{"compound": "L12 AuCu3", "space_group": "Pm-3m, no. 221", "method": "PET-MAD-S 1.6 (machine-learned potential)", "formation enthalpy [eV/atom]": 0.0, "measured": "formation enthalpy = -26.8 kJ/mol (L12)"}
{"compound": "zinc-blende SiC", "system": "(110) facet, 6.2 Å film, hydrogen-capped", "method": "HSE06@PBE", "CBM depth below vacuum [eV]": 2.3}
{"compound": "TiGe2O6", "space_group": "C2, no. 5", "method": "HSE06", "calculated Eg [eV]": 6.0}
{"compound": "B1 PbTe", "system": "(001) facet, 19.3 Å film", "method": "PBE", "CBM depth below vacuum [eV]": 3.6, "measured": "PbTe (cubic, Fm-3m): electron affinity = 4.6 eV (298 K)"}
{"compound": "Mo", "space_group": "Im-3m, no. 229", "system": "(111) facet, 6.3 Å film", "method": "PBEsol", "E_vac − EF [eV]": 4.0, "measured": "work function = 4.3 eV (single crystal, (111) face, thermionic emission)"}
{"compound": "SnO2", "space_group": "P3121", "method": "r2SCAN", "calculated Eg^dir [eV]": 2.282, "measured": "SnO2 (rutile, P42/mnm): band gap = 3.8 eV (powder, UV-vis-NIR diffuse reflectance)"}
{"compound": "MnFePt6", "space_group": "P4/mmm, no. 123", "method": "PBE", "magnetic moment per atom [μ_B/atom]": 1.1}
{"compound": "Ta2TiVC4", "space_group": "C2/m, no. 12", "system": "(010) facet, 6.1 Å film", "method": "r2SCAN", "remark": "doubtful: it includes the strain energy of another functional's geometry", "surface formation energy [J m-2]": 3.5}
{"compound": "Hf2CO", "space_group": "R-3m", "system": "(10-10) surface, 4.7 Å film", "method": "r2SCAN", "remark": "doubtful: it includes the strain energy of another functional's geometry", "surface formation energy [J m-2]": 2.4}
{"compound": "BaCaMoWO8", "space_group": "I-4, no. 82", "method": "r2SCAN", "remark": "doubtful", "hole effective mass (harmonic mean over directions) [mₑ]": 2.551}
{"compound": "TiSnS4", "space_group": "Imma, no. 74", "system": "(110) facet, 7.6 Å film", "method": "LDA", "remark": "doubtful: the cells may differ in a second way, such as a distortion that only some of them made, so their differences needn't come from the stated change", "calculated Eg [eV]": 0.5}
{"compound": "Mg2SiSe6S", "space_group": "R3, no. 146", "system": "nanosheet, 2 layers", "method": "PBE+D3(BJ)", "remark": "doubtful", "valence band maximum below the vacuum level [eV]": 5.0}
{"compound": "CaMg2Sb2", "space_group": "P-3m1", "system": "(0001) surface, 22.7 Å film", "method": "PBE", "mean nearest-neighbour distance [Å]": 2.924, "slab thickness between the outermost nuclei [Å]": 20.27, "minimum nearest-neighbour distance [Å]": 2.772}
{"compound": "PdTeSe", "space_group": "P3m1, no. 156", "system": "tellurium-site sulfur (STe), 1 in 9", "method": "PBEsol", "lattice constant a [Å]": 3.872, "lattice parameter c [Å]": 4.875, "mean distance between the dopant and its 3 nearest neighbours [Å]": 2.400, "change in average atomic volume [%]": -1.300}
{"compound": "Sn2S3Se", "space_group": "Ima2, no. 46", "system": "neutral hydrogen interstitial (H_i), 24-atom cell", "method": "PBE", "max. displacement of host atoms [Å]": 0.246}
{"compound": "LaTiAl4", "space_group": "P6/mmm, no. 191", "system": "(11-20) facet, 8.9 Å film", "method": "PBEsol", "calculated Eg [eV]": 0.0}
{"compound": "W3MoSe8", "space_group": "Pm, no. 6", "method": "optB86b-vdW", "remark": "doubtful: it includes the strain energy of another functional's geometry", "formation enthalpy [eV/atom]": -0.5}
{"compound": "Hf3SSe5", "space_group": "P3m1, no. 156", "system": "neutral selenium-site vacancy (VSe) (site 3 of 5), 63-atom cell", "method": "PBE", "remark": "doubtful: the moment doesn't fit the electron count, so bands are partly filled on this k-mesh", "net μ_spin per cell [Bohr magnetons]": 0.630, "largest on-site spin moment [Bohr magnetons]": 0.107}
{"compound": "Fe2CoNi", "space_group": "P4/mmm", "system": "(110) surface, 4.1 Å film", "method": "PBE", "surface formation energy [J m-2]": 1.9}
{"compound": "BaAg2SnSe4", "space_group": "I222, no. 23", "system": "(010) facet, 7.4 Å film", "method": "PBEsol", "CBM depth below vacuum [eV]": 4.0}
{"compound": "Cd5ZnSeTe5", "space_group": "P3m1, no. 156", "system": "tellurium-site antimony (SbTe) (site 4 of 5), 1 in 15", "method": "PBEsol", "energy of substitution [eV]": 1.5}
{"compound": "BiSb3Se4Te2", "system": "nanosheet", "method": "PBE", "ΔE_mix vs. isostructural 2D Bi2Se2Te and 2D Sb2Se2Te [meV/atom]": -0.335}
{"compound": "In2AlSb2As", "space_group": "P3m1, no. 156", "system": "(11-20) facet, 11.1 Å film", "method": "SevenNet-0 (machine-learned potential)", "surface formation energy [J m-2]": 0.4}
{"compound": "ferroelectric LiTaO3", "space_group": "R3c, no. 161", "system": "neutral tantalum-on-lithium antisite (TaLi), 40-atom cell, from the pure elements", "method": "MACE-MPA-0 (machine-learned potential)", "formation energy E_f [eV]": 3.8}